When tetragonal Hf<sub>2</sub>VAu in No. 123 is calculated with DFT-r2SCAN, the V/N is 18 Å³/atom. We ran DFT-HSE06 on cubic Rb<sub>2</sub>SeF<sub>6</sub> in No. 225 and found that its V/N is 19 Å³/atom. We ran HSE12s on tetragonal Sr<sub>2</sub>AlO<sub>4</sub> in No. 139 and found that its V/N is 13 Å³/atom. When hexagonal Mg<sub>3</sub>RuNi<sub>2</sub>In<sub>3</sub> in No. 189 is calculated with optB88-vdW, the V/N is 18 Å³/atom. We ran MACE-MPA-0 (machine-learned potential) on cubic Sr<sub>2</sub>RuAlO<sub>6</sub> in No. 225 (under biaxial strain of +0.5% in the (001) plane) (remark: not the ground state) and found that its V/N is 12 Å³/atom. We ran DFT-PBEsol on orthorhombic Zr<sub>2</sub>WSi<sub>6</sub> in No. 21 and found that its V/N is 15 Å³/atom. When trigonal Al<sub>4</sub>AsN<sub>3</sub> in No. 156 is calculated with DFT (LDA), the V/N is 13 Å³/atom. When tetragonal ScTiAg<sub>8</sub> in No. 83 is calculated with OFR2, the V/N is 17 Å³/atom. When tetragonal W<sub>4</sub>VRu in No. 123 is calculated with DFT-r2SCAN, the V/N is 15 Å³/atom. When tetragonal ZnAs<sub>2</sub> in No. 98 is calculated with SCAN, the V/N is 21 Å³/atom. When ZnAs2 (P21/c) is measured, the volume is 23.29 Å³/atom (diffraction). We ran MACE-MPA-0 (machine-learned potential) on cubic Cr<sub>3</sub>Ga in No. 225 and found that its V/N is 13 Å³/atom. Measurements on Cr3Ga (Pm-3n) find a volume of 12.58 Å³/atom (diffraction). When orthorhombic ordered Al<sub>0.5</sub>Ga<sub>0.5</sub>Pd in No. 63 is calculated with PET-OMat-S (machine-learned potential), the V/N is 15 Å³/atom.